DFT results

Q: What does MACE-MPA-0 (machine-learned potential) give for TiPd5 [Cmmm]?
A: The formation energy is -0.47 eV/atom.

Task: estimate the DFT-PBEsol result for YRu2GeP [I4mm].
Answer: formation energy -0.94 eV/atom

Measurements on Mo3Ga (Pm-3n) find a formation enthalpy of -66.4 kJ/mol, or -0.172 eV/atom (powder, high-temperature direct synthesis calorimetry).
Task: estimate the DFT-HSE06 result for A15 Mo3Ga (remark: doubtful: it includes the strain energy of another functional's geometry).
Answer: formation energy -0.17 eV/atom

Q: What does DFT (LDA) give for InAl3P3As [P3m1]?
A: The formation energy is -0.47 eV/atom.

Task: estimate the PET-OMAD-S (machine-learned potential) result for Cd2Zn4S3Se3 [P3m1].
Answer: formation energy -0.65 eV/atom

Task: estimate the r2SCAN+SOC result for TiZr2Al [I4/mmm].
Answer: formation energy -0.26 eV/atom

Q: What does DFT-HSE06 give for KCaI2Br [P1]?
A: The formation energy is -1.91 eV/atom.

Task: estimate the DFT-PBEsol result for InGa5N3As3 [P3m1].
Answer: formation energy -0.01 eV/atom

Q: What does SCAN+rVV10 give for In2Ga3P3O3 [Pmm2] (remark: doubtful: it includes the strain energy of another functional's geometry)?
A: The formation energy is -0.91 eV/atom.

Task: estimate the DFT (LDA) result for Mg2AgSb [Fm-3m].
Answer: formation energy -0.15 eV/atom

Task: estimate the DFT-r2SCAN result for SiGe9 [I-4m2].
Answer: formation energy 0.00 eV/atom

Task: estimate the rVV10 result for Sb3AsO4F4 [P1].
Answer: formation energy -1.82 eV/atom